Computed values

ZrSiC2 [R3m], uniaxial strain ε = +0.8% along [0001] by PBEsol (remark: doubtful) => ⟨ε_∞⟩ 14.91, long-wavelength refractive index n_∞ averaged over polarisation directions 3.861
zinc-blende ZnS by PBEsol => ⟨ε_∞⟩ 6.090, long-wavelength refractive index n_∞ averaged over polarisation directions 2.468, birefringence (n_e − n_o) 0.000 [measured: electronic permittivity = 5.2 (sphalerite), refractive index = 2.37 (sphalerite, at 589 nm); ZnS (wurtzite, P63mc): size of the birefringence = 0.004 (single crystal, at 1400 nm)]
Li2SiO3 (dilithium metasilicate) [Cmc21], under biaxial strain of -2.4% in the (100) plane, other dimensions fixed by PBE => ⟨ε_∞⟩ 2.743, long-wavelength refractive index n_∞ averaged over polarisation directions 1.656 [measured: unstrained Li2SiO3 (Cmc21): refractive index = 1.584 (at 589 nm, least principal value)]
chalcopyrite silver aluminium telluride, under biaxial strain of +2.25% in the (001) plane, other dimensions fixed by PBE (remark: doubtful) => ⟨ε_∞⟩ 8.915, long-wavelength refractive index n_∞ averaged over polarisation directions 2.986
C (carbon) [Fd-3m] by PBEsol => ⟨ε_∞⟩ 5.868, long-wavelength refractive index n_∞ averaged over polarisation directions 2.422, birefringence (n_e − n_o) 0.000 [measured: electronic permittivity = 5.7, refractive index = 2.42 (diamond, average index); C (graphite, P63/mmc): size of the birefringence = 0.5 (single crystal)]
α-caesium chloride [Pm-3m], under biaxial strain of +1.5% in the (001) plane, other dimensions fixed by PBEsol => ⟨ε_∞⟩ 2.916, long-wavelength refractive index n_∞ averaged over polarisation directions 1.708, birefringence (n_e − n_o) -0.003 [measured: unstrained CsCl (B2, Pm-3m): refractive index = 1.6398 (at 589 nm); unstrained CsCl (Pm-3m): electronic permittivity = 2.6]
Ba2LaTaO6 [Pmm2], at a pressure of 4 GPa by PBEsol => ⟨ε_∞⟩ 4.408, long-wavelength refractive index n_∞ averaged over polarisation directions 2.100
GaAl2As3 [I-4m2], under biaxial strain of +2% in the (001) plane, other dimensions fixed by PBE (remark: doubtful) => ⟨ε_∞⟩ 11.84
Mg2ZnO3 [P-3m1], biaxial ε_∥ = -0.8%, (0001) plane by PBE => ⟨ε_∞⟩ 3.705, long-wavelength refractive index n_∞ averaged over polarisation directions 1.925, birefringence (n_e − n_o) -0.010
Ca4Bi2O [I4/mmm] by PBEsol (remark: doubtful) => ⟨ε_∞⟩ 11.69, long-wavelength refractive index n_∞ averaged over polarisation directions 3.419
TlBr (thallous bromide) [F-43m], cell parameters taken from TlCl by PBE => ⟨ε_∞⟩ 3.418, long-wavelength refractive index n_∞ averaged over polarisation directions 1.849, birefringence (n_e − n_o) 0.000 [measured: unstrained TlBr (Pm-3m): electronic permittivity = 5.4 (from n squared); unstrained TlBr (cubic, Pm-3m): refractive index = 2.418 (at 589 nm)]
CdZn3Te4 [P3m1], -2.4% biaxial strain in the (0001) plane by PBEsol (remark: doubtful) => ⟨ε_∞⟩ 9.025, long-wavelength refractive index n_∞ averaged over polarisation directions 3.004
WSeTe [P-6m2] by r2SCAN+D3(BJ) (remark: doubtful) => ⟨ε_∞⟩ 13.65, long-wavelength refractive index n_∞ averaged over polarisation directions 3.695
BN [F-43m], at 4.5 GPa by r2SCAN => ⟨ε_∞⟩ 4.443, long-wavelength refractive index n_∞ averaged over polarisation directions 2.108, birefringence (n_e − n_o) 0.000 [measured: BN (F-43m) at ambient pressure: electronic permittivity = 4.5; BN (cubic (zincblende), F-43m) at ambient pressure: refractive index = 2.117 (at 589 nm, 300 K); BN (hexagonal layered (hBN), P63/mmc) at ambient pressure: size of the birefringence = 0.9 (single crystal, at 250 nm, optically negative, imaging spectroscopic ellipsometry)]
TlRbH2 [P4/mmm] by PBE (remark: doubtful) => ⟨ε_∞⟩ 6.849, long-wavelength refractive index n_∞ averaged over polarisation directions 2.617
KF (potassium fluoride) [Fm-3m], biaxial ε_∥ = +1.2%, (111) plane by PBE => ⟨ε_∞⟩ 1.947, long-wavelength refractive index n_∞ averaged over polarisation directions 1.395, birefringence (n_e − n_o) -0.004, lowest zone-center optical phonon frequency (negative if imaginary) 161.2 cm-1 [measured: unstrained KF (Fm-3m): electronic permittivity = 1.86 (low temperature); unstrained KF (cubic, Fm-3m): refractive index = 1.363 (at 589 nm, 298 K)]
Rb4GaVF12 [P-3m1] by PBEsol (remark: doubtful) => ⟨ε_∞⟩ 2.272
ordered HfS1.75Se0.25 [P3m1], biaxial ε_∥ = -2.25%, (0001) plane by PBE+D3(BJ) (remark: doubtful) => ⟨ε_∞⟩ 10.56, long-wavelength refractive index n_∞ averaged over polarisation directions 3.249
orthorhombic perovskite potassium niobium oxide by PBE => ⟨ε_∞⟩ 5.493, long-wavelength refractive index n_∞ averaged over polarisation directions 2.344 [measured: electronic permittivity = 4.69, refractive index = 2.3]
MgZnO2 [R-3m], +2% uniaxial strain along [0001], other dimensions held by LDA => ⟨ε_∞⟩ 4.215, long-wavelength refractive index n_∞ averaged over polarisation directions 2.053, birefringence (n_e − n_o) -0.027
3C-SiC [F-43m], +2.25% biaxial strain in the (110) plane by PBEsol => ⟨ε_∞⟩ 7.242, long-wavelength refractive index n_∞ averaged over polarisation directions 2.691 [measured: unstrained SiC (3C, F-43m): electronic permittivity = 6.52 (300 K), refractive index = 2.7 (at 500 nm)]
t-hafnium dioxide, at a pressure of 10 GPa by PBE => ⟨ε_∞⟩ 5.072 [measured: HfO2 (phase not stated) at ambient pressure: electronic permittivity = 4 (from refractive index squared)]
NaMgF3 (sodium magnesium trifluoride) [Pnma], biaxial ε_∥ = +2.25%, (001) plane by r2SCAN+D4 => ⟨ε_∞⟩ 1.895, long-wavelength refractive index n_∞ averaged over polarisation directions 1.377 [measured: unstrained NaMgF3 (neighborite, Pnma): refractive index = 1.364 (at 589 nm, mean index)]
TiSi2O6 [C2] by PBE => ⟨ε_∞⟩ 2.867, long-wavelength refractive index n_∞ averaged over polarisation directions 1.693